At the DFT (LDA) level, triclinic S1 Se3 W2 in P1̄ shows a calculated band gap of 0.00 eV. According to DFT (r2SCAN), rhombohedral strontium zinc oxide SrZnO₂ in R3̄m (at 3 GPa) has a calculated smallest direct gap of 3.551 eV. Experiment gives SrZnO2 (Pnma) a band gap of 3.95 eV (nanostructure, optical absorption edge). At the hybrid DFT (HSE06) level, δ-WC (+2.25% shear strain between [0001] and [11-20]) shows a density of states within about 0.2 eV of the Fermi level of 0.090 states/eV per atom, an energy relative to the unstrained cell of 5.566 meV/atom and a shear stress of 7.704 GPa. At the PET-OMat-S (machine-learned potential) level, KCaI2Br in P1 shows a transverse speed of sound in a polycrystal of 1.144 km/s and an elastic Debye temperature of 108.6 K. According to DFT-PBEsol, NaCl-type TlI has a mean electronic relative permittivity of 6.574, a long-wavelength refractive index (mean over directions) of 2.564 and a birefringence (extraordinary less ordinary index) of 0.000. Experiment gives TlI (Cmcm) an electronic permittivity of 7.7 (square of refractive index, labelled sodium D line). Experiment gives TlI (β) a refractive index of 2.78 (at 750 nm). At the r²SCANh level, CaIn2P2 in R-3m (on the lattice of SrIn2P2) shows a calculated band gap of 1.01 eV. According to DFT (r2SCAN), orthorhombic cesium gold cadmium selenide CsAuCdSe₂ in Cmme (+0.75% biaxial strain in the (001) plane) has a longest distance from Cd to its first shell of neighbours of 2.708 Å and a strain normal to the (001) plane of -0.777 %. According to Stillinger-Weber (force field), orthorhombic mercury zinc selenide HgZn₅Se₆ in C222 has a shear modulus (Hill average) of 26.88 GPa, a Young's modulus (Hill average) of 70.93 GPa, a Poisson's ratio (Hill average) of 0.319, a longitudinal speed of sound in a polycrystal of 4.152 km/s, a transverse speed of sound in a polycrystal of 2.139 km/s and an elastic Debye temperature of 248.7 K. At the hybrid DFT (HSE06) level, zinc-blende GaSb in F-43m (-1.2% biaxial strain in the (111) plane) shows a calculated band gap of 0.86 eV. Experimentally, unstrained GaSb (zincblende, F-43m) has a band gap of 0.75 eV (300 K, direct). At the DFT-PBEsol level, Ti₂CGe MAX phase shows a phonon-limited resistivity at 300 K of 16.0 μΩ cm. When it is measured, the resistivity is 30 μΩ cm (211 MAX phase, 300 K). At the DFT (r2SCAN) level, tetragonal MoAgNi₂ intermetallic in I4/mmm shows a volume of 13.2 Å³/atom. At the PET-OMat-S (machine-learned potential) level, trigonal Cd3 Se2 Te1 in P3m1 shows a lowest optical phonon at the zone centre (negative if imaginary) of 26.30 cm⁻¹.